tetragonal Ba2Y2O5 (space group P4/mmm) was studied in r²SCAN (remark: doubtful), where its hole mass (harmonic mean over directions) equals 1.306 m_e.
monoclinic C22H14N2 (space group P2_1/c) was studied in TASK, where its calculated band gap equals 2.66 eV.
tetragonal NaCaIrH6 (space group P4_2/mmc) was studied in r²SCAN, where its formation energy equals -0.64 eV/atom.
Within HSE12, monoclinic ordered Sr0.5Ca0.5P2 (space group C2) (at 3 GPa) is found to have a calculated band gap of 0.00 eV.
CdZn3S2Te2 (space group R3m) was studied in Stillinger-Weber (force field), where its shear modulus (Hill average) equals 30.90 GPa, its Young's modulus (Hill average) equals 82.79 GPa, its elastic constant C11 equals 148.0 GPa, its elastic constant C12 equals 73.72 GPa, its elastic constant C13 equals 56.61 GPa and its elastic constant C33 equals 115.3 GPa.
Within PBEsol+DMFT, tetragonal TaPt2Ni (space group I4/mmm) (under uniaxial strain of +1% in the [001] direction) is found to have a calculated band gap of 0.00 eV.
rhombohedral CsS3Br (space group R3m) (lattice parameters set to CsS3Cl values) was studied in GGA-PBEsol (remark: doubtful), where its mean distance from the Br site to its 3 nearest neighbours equals 2.892 Å.
Within DFT-LDA, monoclinic Hf2TaSe4Te2 (space group C2/m) (remark: doubtful: it includes the strain energy of another functional's geometry) is found to have a formation energy of -0.95 eV/atom.
Within HSE06+D3, tetragonal CS2 (space group P4_2/mnm) is found to have a volume of 31.0 Å³/atom.
Within r²SCAN, orthorhombic Ca2ZnO3 (space group Immm) is found to have a calculated band gap of 3.46 eV.
C2I4O2Pt2 (space group C2/c) (+0.8% biaxial strain in the (010) plane) was studied in HSE06+D3(BJ), where its calculated smallest direct gap equals 2.633 eV.
TaNb2Ni2Al7 (space group Cm) (+2% biaxial strain in the (100) plane) was studied in MACE-MPA-0 (machine-learned potential), where its volume equals 15.5 Å³/atom.
Within r²SCAN, orthorhombic TaCr2InB4 (space group Pmmm) is found to have a formation energy of -0.31 eV/atom.
tetragonal Ba3Bi2O7 (space group I4/mmm) (+3% isotropic strain within the (001) plane) was studied in r²SCAN, where its density of states within about 0.4 eV of the Fermi level equals 0.145 states/eV per atom, its energy relative to the unstrained cell equals 17.56 meV/atom and its mean in-plane stress, positive in tension equals 5.122 GPa.
HfAl2F8 (space group C2/m) was studied in PET-MAD-S 1.6 (machine-learned potential), where its lowest optical phonon at the zone centre (negative if imaginary) equals 58.39 cm⁻¹.
rhombohedral Au2CuIn4 (space group R-3m) was studied in GGA-PBEsol (remark: without LO-TO splitting), where its highest zone-center phonon frequency equals 216 cm-1.
Fe7Pt (space group Cmmm) was studied in r²SCAN, where its density of states within about 0.2 eV of the Fermi level equals 0.629 states/eV per atom, its spin polarisation near the Fermi level equals -55.69 % and its largest spin moment on one atom equals 2.874 μB.
Within PET-OMat-S (machine-learned potential), Fe2Co3Pt2Ni (space group I-4m2) is found to have a shear modulus (Hill average) of 85.81 GPa, a Young's modulus (Hill average) of 216.7 GPa, an elastic constant C11 of 218.2 GPa, an elastic constant C12 of 124.6 GPa, an elastic constant C13 of 116.9 GPa and an elastic constant C33 of 215.9 GPa.
Within PET-OMat-S (machine-learned potential), tetragonal La2Ru2SnSi (space group P4mm) is found to have a formation energy of -0.63 eV/atom.
Within r²SCAN, hexagonal H4MnNBr3 (space group P6_3) (lattice parameters set to H4FeNBr3 values) is found to have a net magnetic moment of 0.56 μB/atom.
orthorhombic BeCd2SeTe2 (space group Imm2) was studied in HSE, where its mean electron effective mass equals 0.14 m_e.
tetragonal Ru3RhNiAl5 (space group P4mm) was studied in r2SCAN+rVV10, where its calculated band gap equals 0.00 eV.
Within r²SCAN, cubic FeAl (space group Pm-3m) (+1.6% isotropic strain within the (111) plane) (remark: doubtful: the cell's symmetry or starting geometry may have kept it from a lower structure) is found to have a volume of 12.7 Å³/atom. As measured, unstrained FeAl (Pm-3m) has a volume of 12.32 Å³/atom (diffraction).
Mn5Fe2Pd7 (space group P4/mmm) was studied in GGA-PBEsol (remark: not the ground state), where its net magnetic moment equals 2.03 μB/atom.